Computed values

[OFR2] Sr2PdLiAs2 (strontium palladium lithium arsenide) (P-6m2): density of states within about 0.2 eV of the Fermi energy = 0.522 states/eV per atom
[r2SCAN+SOC] L10 FePt (P4/mmm), +1.5% shear strain between [110] and [001]: density of states within about 0.2 eV of the Fermi energy = 0.623 states/eV per atom, largest atomic spin magnetic moment = 3.237 μB, maximum magnitude of the site-projected orbital moment = 0.064 μB [measured: FePt (P4/mmm): ordered moment = 2.8 μB (for Fe, by neutron diffraction, on a bulk sample)]